- C4Zr5 in P-1: r2SCAN, for the best-conducting or the mean polarisation (remark: above a zero of ε1 at 0.80 eV that is too damped to count) lowest plasmon excitation energy (polarization-averaged or polarized along the best-conducting direction) 16.68 eV
- CF-type monocalcium aluminate: DFT (r2SCAN) average volume per atom 9.4 Å³ per atom [lab value: CaAl2O4 (P21/c): volume 12.76 Å³/atom (diffraction)]
- CdMgSe2 in Pna21: HSEsol average volume per atom 26.9 Å³ per atom
- MoRu3 in P-6m2: r2SCAN, from the Fermi surface mean plasma frequency 7.03 eV
- BiLi7O6 in R3: r2SCANh magnetic moment per atom 0.00 μ_B/atom
- GeS4Zn2 in I-42m: HSEsol ε_s 7.9
- GaHf3O in Cmcm: DFT (r2SCAN) average volume per atom 16.2 Å³ per atom
- CuS2Br6 in P-1, (001) surface: r2SCAN+rVV10 surface energy 0.15 J m⁻²